Calculated properties

r2SCAN+rVV10 predicts that elpasolite YLiCs2Br6 has a ΔHf of -2.10 eV atom⁻¹.
PBEsol+DMFT at 600 K with a fixed double counting gives ZrMnSi (Pnma) a percentage of magnetic-ion-derived states at the poorer edge of the DMFT gap Eg, reported as 0 if Eg is zero or set by a wide band of 0.00 %.
r²SCAN gives triclinic CuPbF6 (P-1, triclinic) a site magnetic moment (max.) of 0.80 Bohr magnetons, a magnetic polarization J of 0.11 T and a FM stabilisation energy against the most favourable competing order of 2 meV per magnetic atom.
r²SCAN gives the tetragonal HgCuTe2(110) surface (I-42d, tetragonal) a vacuum work function of 5.34 eV.
r2SCAN+rVV10 predicts that the trigonal Bi4SnPo7(10-13) surface (P-3m1, trigonal) has a vacuum work function of 4.51 eV.
r²SCAN gives Ti4GaN2 (Cmcm) a modulus of rigidity (G) of 121 GPa and a Young's modulus of elasticity of 300 GPa.
r²SCAN predicts that cubic Al2MgLi (Fm-3m, cubic) has an atomic volume of 17.8 Å³ per atom.
the RPA on the volume (on r2SCAN's orbitals) gives β-MnO2 a V0 (RPA) of 9.31 Å³ per atom. In experiments on it, the volume is 9.30 Å³/atom (diffraction).
r2SCAN, harmonic predicts that hexagonal MoTi4C4N (P6_3/mmc, hexagonal) has a softest optical mode frequency at the Γ point (r2SCAN, negative for an unstable mode) of 73 cm⁻¹, a maximum Γ-point phonon frequency ω_max (r²SCAN, no non-analytic term correction) of 742 cm⁻¹, a min. cell-doubling phonon freq. (r2SCAN, imaginary as negative) of 39 cm⁻¹, a phonon ω_min (r2SCAN, negative if imaginary, else 0) of 0 cm⁻¹, a highest r2SCAN phonon frequency of 742 cm⁻¹ and an avg. phonon freq. (DFT, r2SCAN) of 435 cm⁻¹.
r2SCAN+U gives triclinic V2Ba2O7 (P-1, triclinic) a modulus of rigidity (G) of 21 GPa and a Young's modulus of elasticity of 56 GPa.
r²SCAN predicts that the tetragonal PtCaSi3(101) surface (I4mm, tetragonal) has a γ_surf of 1.08 J/m^2.
r²SCAN gives orthorhombic Pd3Co13 (Amm2, orthorhombic) a mass density of 9.71 g/cm^3, an energy relative to competing phases of 72 meV atom⁻¹, an atomisation energy per atom of 4.54 eV atom⁻¹ and a DOS(EF) of 0.78 per eV per atom.
DFT (HSE06) predicts that Ti2VO4 (Fdd2) has a HSE06 starting-point band gap for G0W0 of 1.40 eV.
r²SCAN gives Zn5Se4S (I-4) an atomic volume of 22.1 Å³ per atom.
r2SCAN+rVV10 predicts that rhombohedral Bi2Ba3O8 (R-3m, rhombohedral) has a modulus of rigidity (G) of 24 GPa and a Young's modulus of elasticity of 64 GPa.
r²SCAN gives monoclinic Bi2BaO4 (C2/m, monoclinic) a modulus of rigidity (G) of 12 GPa and a Young's modulus of elasticity of 30 GPa.
r²SCAN predicts that monoclinic V8Ni2O15 (C2/c, monoclinic) has an atomic volume of 9.8 Å³ per atom.
r²SCAN predicts that hexagonal GaHf2N (P6_3/mmc, hexagonal) has an atomic volume of 15.4 Å³ per atom.
revTPSS gives Nb2TcOs (Fm-3m) a ΔHf of -0.27 eV atom⁻¹.
r²SCAN predicts that monoclinic Ta2Ti4C5 (C2, monoclinic) (no spin) has a modulus of rigidity (G) of 172 GPa and a Young's modulus of elasticity of 416 GPa.
r²SCAN predicts that orthorhombic Pt3CoO6 (Cmmm, orthorhombic) has a mass density of 11.03 g/cm^3, an energy relative to competing phases of 43 meV atom⁻¹ and an atomisation energy per atom of 4.64 eV atom⁻¹.
r2SCAN+rVV10 gives the rhombohedral Sb8S3(0001) surface (R-3m, rhombohedral) a γ_surf of 0.22 J/m^2.
DD-r2SCANH with spin-orbit coupling gives half-Heusler TiPtGe (F-43m) a difference between the lowest direct and fundamental band gaps (E_dir − Eg) in DD-r2SCANH of 0.94 eV.
r²SCAN predicts that tetragonal Pd5TmAs (P4/mmm, tetragonal) has a ΔHf of -0.78 eV atom⁻¹.
r²SCAN predicts that pyrite-type PdN2 (Pa-3) has a modulus of rigidity (G) of 41.1 GPa and a Young's modulus of elasticity of 103 GPa.
r²SCAN gives the hexagonal Ta2ZrB6(30-32) surface (P6/mmm, hexagonal) a γ_surf of 2.20 J/m^2.
r²SCAN predicts that the tetragonal Zn3RhSr(100) surface (P4/nmm, tetragonal) has a vacuum work function of 3.66 eV.
r²SCAN gives the orthorhombic BaSbF5(010) surface (Pbcm, orthorhombic) a γ_surf of 0.26 J/m^2.
r²SCAN predicts that the cubic ScCoTe(100) surface (F-43m, cubic) (no spin) has a γ_surf of 1.47 J/m^2.
r²SCAN gives monoclinic PbBaO2 (C2/c, monoclinic) a net magnetization of 0.00 μB per atom.
r²SCAN gives orthorhombic TiHf2C3 (Immm, orthorhombic) a modulus of rigidity (G) of 189 GPa and a Young's modulus of elasticity of 452 GPa.
r2SCAN+rVV10 gives AgTe2 (Pa-3) a net magnetization of 0.00 μB per atom.